cubic TiNi4Pt in F-43m; r2SCAN meta-GGA; formation enthalpy -0.39 eV/atom
B33 HfPt; HSE06 hybrid DFT (remark: doubtful: it includes the strain energy of another functional's geometry); formation enthalpy -1.28 eV/atom [experiment: formation enthalpy -226 kJ/mol (experimental value quoted from Gachon et al.)]
rhombohedral Cd3Zn4Te7 in R3m; DFT-LDA; formation enthalpy -0.38 eV/atom
cubic TiCr3N4 in Pm-3m; BEEF-vdW (remark: not the ground state); formation enthalpy -0.70 eV/atom
Pt2CoAl3 in P4/mmm; RPA@PBEsol (remark: doubtful: it includes the strain energy of another functional's geometry); formation enthalpy -0.80 eV/atom
BaPtF in R-3m; OFR2 (remark: doubtful: it includes the strain energy of another functional's geometry); formation enthalpy -2.28 eV/atom
double perovskite Sr2AlTaO6; DFT (PBEsol); formation enthalpy -3.17 eV/atom
monoclinic Ge5Sn in P21; r2SCAN meta-GGA; formation enthalpy 0.19 eV/atom
hexagonal CaNiAg4 in P-6m2; DFT-LDA (remark: doubtful: it includes the strain energy of another functional's geometry); formation enthalpy -0.05 eV/atom
tetragonal Ga2SnS in I-42d; DFT-LDA (remark: doubtful: it includes the strain energy of another functional's geometry); formation enthalpy -0.25 eV/atom
tetragonal La2AuAl7 in P-4m2; r2SCAN meta-GGA; formation enthalpy -0.52 eV/atom
trigonal ZrNb2Se4Te2 in P3m1; rVV10; formation enthalpy -0.77 eV/atom
monoclinic HfTiTe6 in Pm; r2SCAN+D3(BJ); formation enthalpy -0.65 eV/atom
NbSi in Fm-3m; OFR2 (remark: doubtful: it includes the strain energy of another functional's geometry); formation enthalpy -0.22 eV/atom
hexagonal Ti2RhC in P63/mmc; OFR2 (remark: doubtful: it includes the strain energy of another functional's geometry); formation enthalpy -0.82 eV/atom
chalcostibite CuSbS2 in Pnma; rVV10; formation enthalpy -0.36 eV/atom [experiment: formation enthalpy -127 kJ/mol (at 298 K, by electromotive force measurements)]
monoclinic Ni2NbPO7 in Cm; HSE06 hybrid DFT (remark: not the ground state); formation enthalpy -2.16 eV/atom
ZrTiPbS2 in Cmcm; SevenNet-l3i5 (machine-learned potential); formation enthalpy -0.82 eV/atom
rhombohedral BaZnCuSi in R3m; vdW-DF; formation enthalpy -0.25 eV/atom
orthorhombic Ga2S3 in Cmc21; r2SCAN+D3(BJ)-ATM; formation enthalpy -0.82 eV/atom [experiment: Ga2S3 (Cc): formation enthalpy -516 kJ/mol (298 K, thermochemical tables)]
hexagonal Y2Ag2Te in P-6m2; DFT-LDA; formation enthalpy -0.66 eV/atom
B3P2Sb in P-4m2; r2SCAN meta-GGA; formation enthalpy -0.09 eV/atom
tetragonal Ta8CuRuRh2 in I4/mmm; PET-MAD-S 1.6 (machine-learned potential); formation enthalpy -0.22 eV/atom
hexagonal TlBr2I in P63/mmc; MACE-MPA-0 (machine-learned potential) (remark: doubtful: it relaxed to a cell whose proportions differ from the given one's by over 8%); formation enthalpy -0.67 eV/atom
orthorhombic MoPd2Ir in Cmcm; PET-OMAD-S (machine-learned potential); formation enthalpy -0.09 eV/atom
hexagonal ScTi5 in P-62m; TM; formation enthalpy 0.03 eV/atom
cubic ScIrCoGa in F-43m; DFT (PBEsol); formation enthalpy -0.63 eV/atom
tetragonal MgZnGe2As4 in I-4; HSE06 hybrid DFT; formation enthalpy -0.29 eV/atom
trigonal GeGaSbSe in P3m1; r2SCAN+D3(BJ); formation enthalpy -0.26 eV/atom
Ti3Ir2NiAl3 in P-62m; HSE06 hybrid DFT; formation enthalpy -0.93 eV/atom
CdSnSSe in P-6m2; PET-MAD-S 1.6 (machine-learned potential); formation enthalpy -0.50 eV/atom
tetragonal Sr4ZnIn in P4/mmm; r2SCAN+SOC; formation enthalpy -0.26 eV/atom